AmSe2Br2 (space group #12) by r2SCAN+rVV10 -> volume 29.4 Å³ per atom
Li3Fe3CrO8 (space group C2/m) by r2SCAN+U -> volume 9.7 Å³ per atom
Pd4CuAs2 (space group #123) by r2SCAN meta-GGA -> volume 15.5 Å³ per atom
ordered Na1.5Li0.5CO3 (space group #12) by r2SCAN meta-GGA -> volume 10.4 Å³ per atom
NbSBr3 (space group C2/c) by r2SCAN+rVV10 -> volume 27.6 Å³ per atom
BaNiSi3 (space group I4mm) by r2SCAN meta-GGA -> volume 18.5 Å³ per atom
Ti3RhIr2 (space group #123) by r2SCAN meta-GGA -> volume 14.8 Å³ per atom
LaCeCu2O2Se2 (space group #99) by r2SCAN meta-GGA -> volume 17.9 Å³ per atom
NaRhBr4 (space group #12) by r2SCAN+rVV10 -> volume 25.8 Å³ per atom
La2Cu3ZnSn4 (space group #115) by r2SCAN meta-GGA -> volume 21.8 Å³ per atom
ordered Mg0.5Zn0.5Ni2 (space group #216) by r2SCAN meta-GGA -> volume 12.2 Å³ per atom
NdAuIn (space group #189) by r2SCAN meta-GGA -> volume 24.3 Å³ per atom [experiment: volume 23.64 Å³/atom (diffraction)]
Mg3Rh8B6 (space group #69) by r2SCAN meta-GGA -> volume 12.6 Å³ per atom
TmCu4Al8 (space group #139) by r2SCAN meta-GGA -> volume 14.8 Å³ per atom
Na2YInO4 (space group #10) by r2SCAN meta-GGA -> volume 13.1 Å³ per atom
YAgAu2Ga2 (space group P-3m1) by r2SCAN meta-GGA -> volume 19.1 Å³ per atom
Sc5Sn3S (space group P63/mcm) by r2SCAN meta-GGA -> volume 21.7 Å³ per atom
Ni3Te4 (space group #166) by r2SCAN+rVV10 -> volume 20.9 Å³ per atom
Ag3Pb4F12 (space group #204) by r2SCAN meta-GGA -> volume 19.3 Å³ per atom
CuAg12In3 (space group #123) by r2SCAN meta-GGA -> volume 17.7 Å³ per atom
LiAgP2S6 (space group #15) by r2SCAN meta-GGA -> volume 21.1 Å³ per atom
K2Cd(N3)4 (space group #12) by r2SCAN meta-GGA -> volume 15.9 Å³ per atom
NpO2(NO3)2·3H2O (space group #2) by r2SCAN+rVV10 -> volume 10.3 Å³ per atom
C14H14Cl2N2O4 (space group #2) by r2SCAN+rVV10 -> volume 10.0 Å³ per atom